First-principles data

crystal, space group, system, method, volume [Å3/atom], measured
Rb3Au2I, P-3m1, -, r2SCAN+rVV10, 42.9, -
Ni(OH)Cl, R3m, -, DFT-PBE, 13.5, -
CaZn(CO3)2, R32, ISPIN = 1, DFT (r2SCAN), 10.9, -
EuSeO3, R3m, -, DFT (r2SCAN), 15.7, -
Cu2Co2SnS5, C2, -, DFT (r2SCAN), 19.0, -
CsHgCl3, Pmm2, -, hybrid DFT (HSE06), 33.5, CsHgCl3 (P21/c): volume = 31.11 Å³/atom (diffraction)
TaNb6C, Cm, -, r2SCAN+rVV10, 16.5, -
CsAgCl2, Cmcm, -, r2SCAN+rVV10, 29.0, volume = 29.84 Å³/atom (diffraction)
Sr2CoO4, Cmmm, -, r2SCAN+U, 13.1, -
Cs2Cd6Te7, P-3, -, r2SCAN+rVV10, 34.7, -
titanium borate (TiBO3), C2/c, -, DFT-PBE, 8.7, TiBO3 (R-3c): volume = 9.42 Å³/atom (diffraction)
barium metaniobate (BaNb2O6), Pbam, -, DFT (r2SCAN), 13.9, BaNb2O6 (P21/c): volume = 13.86 Å³/atom (diffraction)
rhodium diarsenide (RhAs2), Pa-3, -, DFT (r2SCAN), 17.6, -
Ba3CrS5, P6_3/mcm, -, DFT-PBE, 25.1, -
benitoite-type KCaP3O9, -, -, r2SCAN0, 14.8, "volume = 14.88 Å³/atom (293 K, diffraction)"
Rb3Fe4(PO4)4, P1, -, DFT (r2SCAN), 16.1, -